First-principles data

At the HSE06 level, monoclinic Cs₂RbIr₃S₆ (#8) shows a density of 7.073 g/cm³, a mean distance to the nearest neighbour of 2.625 Å, a lattice constant a of 6.448 Å, a lattice constant b of 11.17 Å, a lattice constant c of 7.616 Å and a β of the conventional cell of 106.4 °.

According to LDA, hexagonal GaS (#194) (remark: doubtful: it includes the strain energy of another functional's geometry) has an energy relative to the R3m structure of 237.2 meV/atom.

According to HSE06, tetragonal ordered Al₀.₅In₀.₃₇₅Ga₀.₁₂₅ (#123) has a calculated band gap of 0.00 eV.

At the MS0 level, tetragonal TiVCo₂Bi₂ (#115) (on the lattice of TiVCo2Sb2) shows a density of states within about 0.2 eV of the Fermi level of 0.526 states/eV per atom, a spin polarisation near the Fermi level of 95.32 % and a largest spin moment on one atom of 1.492 μB.

According to PBEsol+D3(BJ), rhombohedral As₂S₂Se (#160) (on the lattice of Sb2S2Se) has a calculated band gap of 0.19 eV. In the lab, unstrained As2S2Se (amorphous) shows an optical gap of 1.79 eV (298 K, photon energy where absorption coefficient is about 8 cm-1, optical transmission).

At the AM05 level, cubic CdSe (#216) (+1% biaxial strain in the (110) plane) shows a volume of 29.0 Å³/atom. As measured, unstrained CdSe (P63mc) has a volume of 28.05 Å³/atom (diffraction).

According to PBEsol, tetragonal CaSnTe₂ (#123) has a hole mass (harmonic mean over directions) of 0.053 m_e.

According to PBEsol, hcp Ni (P63/mmc) (+1.5% shear strain between [1-100] and [11-20]) has a lowest optical phonon at the zone centre (negative if imaginary) of 141.0 cm⁻¹.

According to r2SCAN, orthorhombic NbGa (#63) (remark: without LO-TO splitting) has a highest zone-center phonon frequency of 299 cm-1.

At the r2SCAN+rVV10 level, WPt2Se4Te2 (C2/m) shows a density of states within about 0.2 eV of the Fermi level of 0.741 states/eV per atom, a shear modulus (Hill average) of 20.41 GPa, a Young's modulus (Hill average) of 53.21 GPa and a Poisson's ratio (Hill average) of 0.303.

According to PET-MAD-S 1.6 (machine-learned potential), hexagonal ordered Cs₂NaP₀.₅As₀.₅ (#187) has an elastic constant C44 of 11.15 GPa, a Poisson's ratio (Hill average) of 0.237, a longitudinal speed of sound in a polycrystal of 2.481 km/s, a transverse speed of sound in a polycrystal of 1.456 km/s and an elastic Debye temperature of 140.8 K.

According to r2SCAN+SOC, BaZn2 (P6/mmm) has a volume of 28.1 Å³/atom.

According to PBEsol, trigonal Co₂Ga₂Ge (#164) has a volume of 13.2 Å³/atom.

According to PET-OMAD-S (machine-learned potential), tetragonal In₂S₂Se (#109) has a volume of 30.5 Å³/atom.

According to r2SCAN+SOC, hexagonal Ca₂SrBr₆ (#189) has a volume of 28.5 Å³/atom.

According to SCAN, trigonal InAuZrCl₆ (#156) (remark: doubtful) has a hole mass (harmonic mean over directions) of 1.016 m_e.

At the PET-MAD-S 1.6 (machine-learned potential) level, orthorhombic Ca₂SrMg (#65) shows a highest zone-centre vibration of the computed cell of 180.1 cm⁻¹.

According to r2SCAN, cubic Cu₃PSe₄ (#215) (+1% biaxial strain in the (001) plane) has a density of states within about 0.2 eV of the Fermi level of 0.330 states/eV per atom, an energy relative to the unstrained cell of 0.963 meV/atom and a mean in-plane stress, positive in tension of 0.722 GPa.

According to WC, CaLaRh2 (Fm-3m) has a formation energy of -0.48 eV/atom.

According to r2SCAN, trigonal CsCdTlCl₆ (#149) (-1.5% biaxial strain in the (0001) plane) has a lattice constant a of 6.703 Å, a lattice constant c of 7.996 Å, a density of 3.536 g/cm³, a mean distance to the nearest neighbour of 2.708 Å, a shortest distance from Cs to its first shell of neighbours of 3.484 Å and a longest distance from Cs to its first shell of neighbours of 3.484 Å.

At the HSE06 level, La3P2Se (Immm) (on the lattice of La3P2S) shows a lowest optical phonon at the zone centre (negative if imaginary) of 93.85 cm⁻¹.

According to PET-OMat-S (machine-learned potential), tetragonal Pt₃Cu (#123) has a volume of 14.7 Å³/atom.

According to WC, triclinic ordered Mg₀.₅Cd₀.₅GeP₁.₅As₀.₅ (#1) has a hole mass (harmonic mean over directions) of 0.200 m_e and an energy of mixing from Cd2Ge2P3As and Mg2Ge2P3As in the C2 structure of -1.562 meV/atom.

At the HSE06 level, hexagonal BaNiO₃ (#186) (+2% biaxial strain in the (0001) plane, other dimensions held) shows a calculated band gap of 3.16 eV.